Computed values

| crystal | symmetry | case | expt. | method | result |
|---|---|---|---|---|---|
| CsRbSbF5 | Amm2 | +0.8% biaxial strain in the (100) plane | - | DFT (r2SCAN) | lattice constant a 6.920 Å; lattice parameter b 6.609 Å; lattice constant c 14.27 Å; ρ_calc 4.428 g/cc; mean distance to the closest neighbouring atom 2.275 Å; shortest center-to-vertex distance in the Rb coordination polyhedron 2.794 Å |
| Cu2Au2Ag | C2/c | +1.5% biaxial strain in the (001) plane | - | DFT (r2SCAN) | lattice constant a 4.977 Å; lattice parameter b 13.86 Å; lattice constant c 4.823 Å; ρ_calc 13.60 g/cc; mean distance to the closest neighbouring atom 2.706 Å; shortest center-to-vertex distance in the Ag coordination polyhedron 2.722 Å |
| AgZn2InO4 | I-42m | - | - | DFT (r2SCAN) | lattice constant a 4.758 Å; lattice constant c 9.728 Å; ρ_calc 6.296 g/cc; mean distance to the closest neighbouring atom 2.033 Å |
| CsSnFBr2 | P21/m | - | - | hybrid DFT (HSE06) | lattice constant a 8.745 Å; lattice parameter b 4.470 Å; lattice constant c 8.881 Å; ρ_calc 4.312 g/cc; mean distance to the closest neighbouring atom 2.638 Å; ∠(a, c) of the conventional cell 107.3 degrees |
| Mg3MoP4 | Pmn21 | -0.5% uniaxial deformation along [100] | - | hybrid DFT (HSE06) | lattice constant a 8.095 Å; lattice parameter b 7.084 Å; lattice constant c 6.573 Å; ρ_calc 2.579 g/cc; mean distance to the closest neighbouring atom 2.371 Å; shortest center-to-vertex distance in the Mg coordination polyhedron 2.536 Å |
| CaClAt | P4/nmm | - | - | HSE06+D3 | lattice constant a 4.647 Å; lattice constant c 8.265 Å; ρ_calc 5.312 g/cc; mean distance to the closest neighbouring atom 3.090 Å; average distance d_avg from Cl to the 4 nearest atoms 2.860 Å |
| PH2F3 | Cmcm | P = 1.5 GPa | - | HSE06+D3 | lattice constant a 5.578 Å; lattice parameter b 7.618 Å; lattice constant c 6.006 Å; ρ_calc 2.342 g/cc; mean distance to the closest neighbouring atom 1.495 Å; shortest center-to-vertex distance in the H coordination polyhedron 1.378 Å |
| CN | Pnnm | +0.5% (010) biaxial strain | CN (Pnnm): a = 3.935 Å (single crystal, synchrotron single-crystal XRD, on the paper's own axes) | DFT (r2SCAN) | lattice constant a 3.957 Å; lattice parameter b 5.281 Å; lattice constant c 2.378 Å; ρ_calc 3.477 g/cc; mean distance to the closest neighbouring atom 1.433 Å; shortest center-to-vertex distance in the N coordination polyhedron 1.433 Å |
| Cs2La2SSe3 | P3m1 | -0.75% (0001) biaxial strain | - | DFT (r2SCAN) | lattice constant a 4.409 Å; lattice constant c 16.68 Å; ρ_calc 4.803 g/cc; mean distance to the closest neighbouring atom 3.150 Å; shortest center-to-vertex distance in the La coordination polyhedron 2.940 Å; maximum first-shell La–neighbour separation r_max 3.034 Å |
| Ba3MoO6 | C2/m | - | - | DFT (r2SCAN) | lattice constant a 10.50 Å; lattice parameter b 6.090 Å; lattice constant c 6.315 Å; ρ_calc 5.946 g/cc; mean distance to the closest neighbouring atom 2.145 Å; ∠(a, c) of the conventional cell 123.4 degrees |
| HfZrCo2Cd | C2 | - | - | DFT (r2SCAN) | lattice constant a 6.816 Å; lattice parameter b 7.332 Å; lattice constant c 4.248 Å; ρ_calc 10.01 g/cc; mean distance to the closest neighbouring atom 2.470 Å; average distance d_avg from Cd to the 4 nearest atoms 2.630 Å |
| InAl2N3 | P-3m1 | +0.8% uniaxial deformation along [11-20] | - | DFT (r2SCAN) | lattice constant a 3.001 Å; lattice constant c 7.449 Å; ρ_calc 5.993 g/cc; mean distance to the closest neighbouring atom 2.087 Å; shortest center-to-vertex distance in the In coordination polyhedron 2.264 Å; maximum first-shell In–neighbour separation r_max 2.273 Å |
| K4ZnSb2 | R-3m | - | - | DFT (r2SCAN) | lattice constant a 6.002 Å; lattice constant c 28.82 Å; ρ_calc 2.578 g/cc; mean distance to the closest neighbouring atom 3.108 Å; shortest center-to-vertex distance in the Zn coordination polyhedron 2.472 Å; maximum first-shell Zn–neighbour separation r_max 2.472 Å |
| AgTlSe | Pnma | -0.8% (010) biaxial strain | AgTlSe (Pnma): a = 7.476, b = 4.638, c = 8.69 Å (on the paper's own axes); unstrained AgTlSe (TiNiSi type, Pnma): density = 8.93 g/cm³ (X-ray diffraction) | hybrid DFT (HSE06) | lattice constant a 8.394 Å; lattice parameter b 4.703 Å; lattice constant c 7.563 Å; ρ_calc 8.703 g/cc; mean distance to the closest neighbouring atom 2.861 Å; shortest center-to-vertex distance in the Ag coordination polyhedron 2.675 Å |
| W4Se5Te3 | P3m1 | +1% uniaxial deformation along [1-100] | - | r2SCAN+rVV10 | lattice constant a 3.408 Å; lattice constant c 27.08 Å; ρ_calc 9.278 g/cc; mean distance to the closest neighbouring atom 2.598 Å; shortest center-to-vertex distance in the W coordination polyhedron 2.541 Å; maximum first-shell W–neighbour separation r_max 2.712 Å |
| MgZn2S2Te | Imm2 | - | - | DFT (r2SCAN) | lattice constant a 4.033 Å; lattice parameter b 4.084 Å; lattice constant c 17.15 Å; ρ_calc 4.076 g/cc; mean distance to the closest neighbouring atom 2.430 Å |
| Si5C3 | I-42m | +3% uniaxial deformation along [001] | - | DFT (r2SCAN) | lattice constant a 4.614 Å; lattice constant c 9.484 Å; ρ_calc 2.903 g/cc; mean distance to the closest neighbouring atom 1.977 Å; shortest center-to-vertex distance in the C coordination polyhedron 1.931 Å; maximum first-shell C–neighbour separation r_max 1.971 Å |
| MgCu2Se2 | R-3m | - | - | hybrid DFT (HSE06) | lattice constant a 3.962 Å; lattice constant c 20.09 Å; ρ_calc 5.641 g/cc; mean distance to the closest neighbouring atom 2.505 Å |
| SrMgInAl2 | Imm2 | - | - | DFT (r2SCAN) | lattice constant a 4.499 Å; lattice parameter b 4.569 Å; lattice constant c 12.09 Å; ρ_calc 3.751 g/cc; mean distance to the closest neighbouring atom 2.887 Å |
| ZrTeS4 | P2/m | - | - | HSE06+D3 | lattice constant a 5.989 Å; lattice parameter b 3.708 Å; lattice constant c 6.529 Å; ρ_calc 3.975 g/cc; mean distance to the closest neighbouring atom 2.575 Å; ∠(a, c) of the conventional cell 90.54 degrees |
| Ba2CuO3 | Immm | -0.75% (001) biaxial strain | - | DFT (r2SCAN) | lattice constant a 3.773 Å; lattice parameter b 4.086 Å; lattice constant c 13.12 Å; ρ_calc 6.339 g/cc; mean distance to the closest neighbouring atom 2.195 Å; shortest center-to-vertex distance in the O coordination polyhedron 1.920 Å |
| BaCrF6 | R-3m | P = 8 GPa | BaCrF6 (R-3m) at ambient pressure: a = 7.328, c = 7.137 Å | DFT (r2SCAN) | lattice constant a 7.121 Å; lattice constant c 6.863 Å; ρ_calc 5.014 g/cc; mean distance to the closest neighbouring atom 1.915 Å; shortest center-to-vertex distance in the F coordination polyhedron 1.809 Å; maximum first-shell F–neighbour separation r_max 1.809 Å |
| InGeS3 | C2/m | -3% (001) biaxial strain | - | r2SCAN+D3(BJ) | lattice constant a 11.95 Å; lattice parameter b 3.519 Å; lattice constant c 10.54 Å; ρ_calc 4.251 g/cc; mean distance to the closest neighbouring atom 2.289 Å; shortest center-to-vertex distance in the S coordination polyhedron 2.202 Å |
| γ-titanium monoaluminide | - | - | TiAl (L1_0, P4/mmm): density = 3.89 g/cm³; TiAl (tetragonal P4/mmm): a = 2.831, c = 4.067 Å (phase in multiphase Ta-doped Ti-Al alloy, XRD Rietveld refinement) | DFT (r2SCAN) | lattice constant a 2.810 Å; lattice constant c 4.066 Å; ρ_calc 3.871 g/cc; mean distance to the closest neighbouring atom 2.810 Å |
| Ba4SbI5 | C2/m | - | - | DFT (r2SCAN) | lattice constant a 21.86 Å; lattice parameter b 5.101 Å; lattice constant c 9.796 Å; ρ_calc 4.182 g/cc; mean distance to the closest neighbouring atom 3.486 Å; ∠(a, c) of the conventional cell 108.4 degrees |
| B2Al4AsSb5 | P3m1 | - | - | DFT (r2SCAN) | lattice constant a 4.090 Å; lattice constant c 20.37 Å; ρ_calc 4.575 g/cc; mean distance to the closest neighbouring atom 2.437 Å; shortest center-to-vertex distance in the As coordination polyhedron 2.457 Å; maximum first-shell As–neighbour separation r_max 2.489 Å |
| RbAuS2 | P4/mbm | - | - | DFT (r2SCAN) | lattice constant a 7.778 Å; lattice constant c 3.546 Å; ρ_calc 5.366 g/cc; mean distance to the closest neighbouring atom 2.645 Å |
| InGa2AlSb4 | I-4 | - | - | hybrid DFT (HSE06) | lattice constant a 6.251 Å; lattice constant c 12.47 Å; ρ_calc 5.236 g/cc; mean distance to the closest neighbouring atom 2.681 Å |
| Ti2AgAl3 | Cmmm | +1.5% biaxial strain in the (010) plane | - | DFT (r2SCAN) | lattice constant a 4.013 Å; lattice parameter b 12.27 Å; lattice constant c 3.980 Å; ρ_calc 4.822 g/cc; mean distance to the closest neighbouring atom 2.818 Å; shortest center-to-vertex distance in the Ag coordination polyhedron 2.826 Å |
| ZnO (zinc monoxide) | P63mc | +1% (11-20) biaxial strain | unstrained ZnO (wurtzite, P63mc): density = 5.67 g/cm³ (300 K) | hybrid DFT (HSE06) | lattice constant a 3.251 Å; lattice constant c 26.61 Å; ρ_calc 5.607 g/cc; mean distance to the closest neighbouring atom 1.984 Å; shortest center-to-vertex distance in the Zn coordination polyhedron 1.983 Å; maximum first-shell Zn–neighbour separation r_max 1.990 Å |
| Ga6AsSb5 | Pmm2 | - | - | DFT (r2SCAN) | lattice constant a 4.289 Å; lattice parameter b 12.87 Å; lattice constant c 6.034 Å; ρ_calc 5.495 g/cc; mean distance to the closest neighbouring atom 2.589 Å |
| hexagonal magnesium diboride | - | - | a = 3.086, c = 3.524 Å (hexagonal), density = 2.62 g/cm³ (theoretical (X-ray) density) | DFT (r2SCAN) | lattice constant a 3.066 Å; lattice constant c 3.519 Å; ρ_calc 2.662 g/cc; mean distance to the closest neighbouring atom 2.012 Å |